Simulation summary

copper iron disulfide (CuFeS2) (I-4), under uniaxial strain of +4.5% in the [001] direction
functional: HSE06
largest atomic spin magnetic moment: 3.620 μB
observed: unstrained CuFeS2 (chalcopyrite, tetragonal, I-42d): ordered moment = 3.85 μB (for Fe, powder neutron diffraction)

Ba2CdAuZn4 (Pm)
functional: PET-MAD-S 1.6 (machine-learned potential)
average volume per atom: 24.4 Å^3/atom

ordered Hf0.5Zr0.5WC2 (P2/m)
functional: PET-OMAD-S (machine-learned potential)
remark: without LO-TO splitting
top zone-centre optical mode: 705 1/cm

Hf2P3 (Cmcm)
functional: PET-OMat-S (machine-learned potential)
heat of formation: -0.85 eV atom⁻¹

Ta15Co (Cmmm)
functional: SevenNet-0 (machine-learned potential)
lowest zone-center optical phonon frequency (negative if imaginary): 39.25 1/cm

ScMnGe (I4/mmm)
functional: SevenNet-l3i5 (machine-learned potential)
average volume per atom: 17.1 Å^3/atom

UCo2Ge2 (I4/mmm), (001) plane strained biaxially by +2.4%, remaining dimensions unchanged
functional: HSE06
magnetization M: 1.24 μ_B/atom

Hf2TiN (Cmmm), same cell size and shape as Hf2ZrN
functional: MS1
density of states N(E) averaged over approximately EF ± 0.2 eV: 0.552 states/eV per atom
average electron speed at the Fermi level: 3.244 10⁵ m/s

B8 barium monoxide, (10-10) plane strained biaxially by -3%, remaining dimensions unchanged
functional: LDA
calculated min. direct gap: 2.187 eV
observed: unstrained BaO (NaCl type, Fm-3m): smallest direct gap = 3.98 eV (single crystal, 2 K, direct gap at X point)

LiHfIrSn (F-43m)
functional: BLYP
hole conductivity effective mass (directional harmonic mean): 0.641 mₑ
Hill shear modulus: 61.67 GPa
E_Hill: 160.6 GPa
C11: 184.7 GPa
C12: 110.6 GPa

L10 CoPt, +2.25% [100]/[001] shear strain
functional: r²SCAN+SOC
density of states N(E) averaged over approximately EF ± 0.2 eV: 0.786 states/eV per atom
largest atomic spin magnetic moment: 2.143 μB
largest single-atom μ_orb (magnitude): 0.073 μB
observed: CoPt (P4/mmm): ordered moment = 1.7 μB (for Co, on a powder)

BaRhAsO6 (P-31c)
functional: r2SCAN
average volume per atom: 14.3 Å^3/atom

silicon dioxide (SiO2) (Cc), +3% [010]/[001] shear strain
functional: WC
remark: doubtful
hole conductivity effective mass (directional harmonic mean): 2.946 mₑ

MnNi (Cmmm)
functional: PBEsol
remark: doubtful
polycrystalline longitudinal elastic wave velocity vl: 5.953 km/s
aggregate shear-wave velocity VS: 3.416 km/s
Debye temperature (elastic): 506.6 K
observed: MnNi (L1_0, P4/mmm): Debye temperature = 422 K (calorimetric, low-temperature specific heat)

Ba2Ir3Pt (Cm)
functional: BLYP
density of states N(E) averaged over approximately EF ± 0.4 eV: 0.898 states/eV per atom

In6N4PAs (P3m1), at p = 6 GPa
functional: OFR2
average volume per atom: 17.8 Å^3/atom